BeSe (beryllium selenide) (space group P6_3mc)
functional: HSE06+D3
magnetic moment per atom: 0.0 μB/atom

Mg3HfTa6O20 (space group P2/c)
functional: HSE06
magnetic moment per atom: 0.0 μB/atom

VCoRuGa (space group F-43m)
functional: r²SCAN
magnetic moment per atom: 0.0 μB/atom
measured: VCoRuGa (alloy, Pm-3m): saturation moment per atom 0.21 μB (5 K, VSM magnetisation isotherm up to 40 kOe)

LiMg2NiO4 (space group Cmce)
functional: r2SCAN+U
remark: the magnetic order is undecided
magnetic moment per atom: 0.0 μB/atom

CaFeTiSb2(PO4)6 (space group R3)
functional: r2SCAN+U
remark: the magnetic order is undecided
magnetic moment per atom: 0.1 μB/atom

LaOCl (lanthanum oxychloride) (space group R-3m)
functional: r²SCAN
magnetic moment per atom: 0.0 μB/atom

NaCuTiO3 (space group C2/m)
functional: r²SCAN
magnetic moment per atom: 0.0 μB/atom

Sb2O3 (space group Pccn)
functional: r²SCAN
magnetic moment per atom: 0.0 μB/atom

Zr2O3Se (space group P21)
functional: r²SCAN
magnetic moment per atom: 0.0 μB/atom

NaCaLa3O6 (space group R-3c)
functional: r²SCAN
magnetic moment per atom: 0.0 μB/atom

Nb2O5 (niobium(V) oxide) (space group Pmmn)
functional: r²SCAN
magnetic moment per atom: 0.0 μB/atom

Ta16InSe7 (space group P4mm)
functional: r2SCAN+rVV10
magnetic moment per atom: 0.0 μB/atom